* MnNbO4 [P-1], pH: 0: a Pourbaix diagram (r2SCAN, with tabulated energies of ions and oxides) highest energy above the Pourbaix hull at pH 0 for potentials from 1.23 to 1.8 V 0.24 eV per atom, max. dissolved or volatilized atom fraction (O and H not counted, pH 0, E = 1.23 to 1.8 V) 50 %, Pilling–Bedworth ratio for the O-containing solids formed at the material's least stable point from 1.23 to 1.8 V at pH 0 0.6